NdCo2Ag7 (I4/mmm) | GGA-PBE | V/N 20.2 Å3/atom
Sn3N4 (P31c) | HSE06@PBE | calculated Eg^dir 1.183 eV [lab value: Sn3N4 (γ, spinel, Fd-3m): band gap = 1.55 eV]
Na2Be2O3 (P21/c), +3.38% shear strain between [001] and [010] | HSE06@PBE | calculated Eg^dir 6.179 eV
Ba2ZnMoO6 (Fm-3m), at 8 GPa | GGA-PBE (remark: without LO-TO splitting) | highest optical phonon frequency at Γ 786 cm⁻¹ [lab value: Ba2ZnMoO6 (Fm-3m) at ambient pressure: highest zone-centre phonon = 785 cm⁻¹ (powder, Raman)]
Cu2NiSe3 (P-6m2), at 6 GPa | GGA-PBEsol (remark: doubtful: the smearing may have much effect on the result) | maximum local spin moment 0.000 μ_B
Ge2Si (Imma), shear strain of +2.25% between the [001] and [100] directions | Tersoff (force field) | strain energy Es 2.338 meV per atom | shear stress component 1.531 GPa
MgZnO2 (P3m1), +1% (0001) biaxial strain, out-of-plane dimension fixed | PET-OMat-S (machine-learned potential) | strain energy Es 2.198 meV per atom | mean in-plane stress σ∥ (positive = tensile) 2.791 GPa
Al3Nb3C4 (P-3m1), at 5 GPa | GGA-PBEsol | cell length a 3.099 Å | lattice parameter c 14.68 Å | crystal density 5.545 g/cm^3 | nearest-neighbor distance averaged over all atoms 2.085 Å | mean radius of the first coordination shell around the aluminum site 2.078 Å
In2PbP2 (Cmcm), uniaxial [100] strain of -0.8% | GGA-PBE (remark: doubtful: the k-mesh, or the interpolation on it, may be too coarse) | average DOS within approximately ±0.2 eV of the Fermi level 0.286 states/eV per atom
ScHf2TaO8 (I-4) | GGA-PBE (remark: doubtful) | nearest-neighbor distance averaged over all atoms 2.010 Å | lattice parameter c 10.45 Å | mean radius of the first coordination shell around the hafnium site 2.154 Å
NbZrCrN3 (I4mm) | GGA-PBE (remark: not the ground state) | net magnetic moment μ 0.38 μB/atom
SnSi4Ge5 (I-4m2) | GGA-PBEsol | cell length a 3.994 Å | lattice parameter c 28.26 Å | crystal density 4.378 g/cm^3 | nearest-neighbor distance averaged over all atoms 2.429 Å | minimum first-shell distance around Ge 2.406 Å | largest Ge–ligand distance in the first coordination shell 2.582 Å
CaMgNH (I41md) | PBE+D3(BJ) | elastic stiffness coefficient c33 102.8 GPa | elastic stiffness coefficient c44 55.87 GPa | ν_VRH 0.180 | longitudinal acoustic velocity (polycrystalline average) 7.721 km s⁻¹ | transverse acoustic velocity vT in polycrystalline form 4.821 km s⁻¹ | Debye characteristic temperature from elastic data 672.6 K
CoNiAl2 (P4/mmm), at 8 GPa | MEAM (force field) (remark: doubtful: it relaxed to a cell whose proportions differ from the given one's by over 8%) | V/N 11.3 Å3/atom
CaHfS3 (P3m1), on the lattice of SrHfS3 | GGA-PBE | wavenumber of the lowest-lying optical phonon at the Brillouin zone centre (negative if imaginary) 88.77 cm⁻¹
Na2TaNbO6 (P4/mmm) | optB88-vdW | formation energy from the elements -2.96 eV/atom